- Ta$_2$Y$_3$La$_3$O$_{14}$ [Pm]: DFT-LDA (remark: doubtful: it includes the strain energy of another functional's geometry) formation energy -3.8 eV/atom
- ordered Zr$_{0.25}$Ti$_{0.75}$GeSi [C222]: r²SCAN+rVV10+SOC (remark: doubtful: it includes the strain energy of another functional's geometry) formation energy -0.5 eV/atom
- AlGa3P4 [P-43m]: PET-MAD-S 1.6 (machine-learned potential) formation energy -0.6 eV/atom
- PbZn [Pm-3m]: RPBE (remark: doubtful: it includes the strain energy of another functional's geometry) formation energy 0.2 eV/atom
- Hf2SiGeO8 [Fmm2]: DFT (PBEsol) formation energy -2.8 eV/atom
- Hf4SnZn [#12]: PET-OMat-S (machine-learned potential) formation energy -0.2 eV/atom
- β-Sn$_3$N$_4$: PBEsol+D3 (remark: doubtful: it includes the strain energy of another functional's geometry) formation energy 0.1 eV/atom
- ordered Sb$_2$Se$_{0.5}$Te$_{2.5}$ [C2/m]: DFT-LDA (remark: doubtful: it includes the strain energy of another functional's geometry) formation energy -0.1 eV/atom
- ordered Hf$_{0.75}$Zr$_{0.25}$STe [Cm]: PBE+D3(BJ) formation energy -1.2 eV/atom
- Sn$_2$Ag$_3$Li$_3$ [Pmmm]: DFT (PBE) formation energy -0.2 eV/atom
- FeSi-type CoSi: SevenNet-0+D3(BJ) (machine-learned potential) formation energy -0.8 eV/atom [experiment: formation enthalpy = -24 kcal/mol (FeSi type)]
- ordered Nb$_{0.8}$Ta$_{0.2}$C [Amm2]: PET-MAD-S 1.6 (machine-learned potential) formation energy -0.3 eV/atom
- Si$_2$CGe [Pmc2$_1$]: r2SCAN meta-GGA (remark: doubtful: it includes the strain energy of another functional's geometry) formation energy 0.2 eV/atom
- alpha-quartz SiO$_2$: r²SCAN+D3(BJ) (remark: doubtful: it includes the strain energy of another functional's geometry) formation energy -3.1 eV/atom [experiment: formation enthalpy = -910.94 kJ/mol, or -3.1471 eV/atom (alpha quartz)]
- SnGeSeTe [Pmc21]: rev-vdW-DF2 formation energy -0.2 eV/atom
- T2-phase NbNaO$_3$: DFT (PBEsol) formation energy -2.6 eV/atom [experiment: NbNaO3 (orthorhombic perovskite, Pbcm): formation enthalpy = -1299 kJ/mol, or -2.692 eV/atom (powder, 298 K, oxide melt solution calorimetry with thermochemical cycle)]